## intermetallic Mg₂AuIn (Pmm2), under biaxial strain of +2% in the (010) plane, other dimensions fixed
WC results
average DOS within approximately ±0.2 eV of the Fermi level: 0.339 states/eV per atom
average Fermi velocity: 10.04 10⁵ m/s

## titanium cobalt nickel silicide Ti₄CoNi₃Si₄ (Pm), (001) in-plane biaxial strain of +1%
LDA results
average DOS within approximately ±0.4 eV of the Fermi level: 0.605 states/eV per atom
E_strain: 2.735 meV atom⁻¹
average of the two in-plane principal stresses (tension taken as positive): 3.315 GPa

## fluorite-type Al2Cu (Fm-3m), -1% biaxial strain in the (001) plane
r2SCAN results
average DOS within approximately ±0.2 eV of the Fermi level: 0.268 states/eV per atom
average Fermi velocity: 11.76 10⁵ m/s
E_strain: 1.683 meV atom⁻¹
average of the two in-plane principal stresses (tension taken as positive): -1.860 GPa

## hafnium chromium nitride HfCr₃N₄ (Pm3̄m)
r2SCAN results
remark: not the ground state
net spin moment: 1.1 μB per atom

## SnVOF5 (C2/m)
r2SCAN results
net spin moment: 0.1 μB per atom

## strontium ruthenium niobium oxide Sr₂RuNbO₆ (I4/m), (001) in-plane biaxial strain of +1.5%
PBE results
average DOS within approximately ±0.2 eV of the Fermi level: 0.358 states/eV per atom
degree of spin polarisation around EF: -59.53 %
maximum site-projected spin moment: 0.619 Bohr magnetons

## magnesium cadmium oxide MgCd₄O₅ (P6₃mc)
PBEsol results
mean atomic volume: 15 Å3/atom

## CuIn4GaS8 (F-43m)
LDA results
remark: without LO-TO splitting
top zone-centre optical mode: 375 cm-1

## Pb2SSe (R-3m), -1% uniaxial strain along [1-100]
PBE results
average Poisson strain: 0.310 %

## AlTaO₄ (aluminum orthotantalate) (I4₁md)
WC results
remark: doubtful: it includes the strain energy of another functional's geometry
formation energy from the elements: -2.9 eV atom⁻¹

## ZnNi₂O₄ spinel, ferromagnetic (001) planes stacked antiferromagnetically
AM05 results
net spin moment: 0.0 μB per atom

## Ta3Ge2Si4 (C2)
r2SCAN results
mean atomic volume: 15 Å3/atom

## CrNbCSi (R3m), pressure: 1.5 GPa
PBEsol results
volume change: -0.741 %

## 3R-WS2 (R3m)
LDA results
hole conductivity effective mass (directional harmonic mean): 0.619 m₀
expt.: WS2 (single layer, P63/mmc): hole mass = 0.4 m_e (monolayer, film, 110 K, ARPES)

## PbZnSSe (Pmm2), keeping the PbCdSSe lattice
PBEsol results
theoretical bandgap: 0.0 eV

## Cd₂HfGeO₆ (R3), pressure: 4 GPa
HSE06@PBE results
theoretical bandgap: 3.9 eV